Simulation summary

| crystal | symmetry | system | method | mean atomic volume [Å³ per atom] | experimental value |
|---|---|---|---|---|---|
| rhombohedral BiRuFe2O6 | No. 146 | +1% (0001) biaxial strain | MACE-MPA-0 (machine-learned potential) | 12.4 | - |
| rhombohedral YAlO3 | No. 148 | - | revPBE | 11.7 | YAlO3 (P63/mmc): volume 12.34 Å³/atom (diffraction) |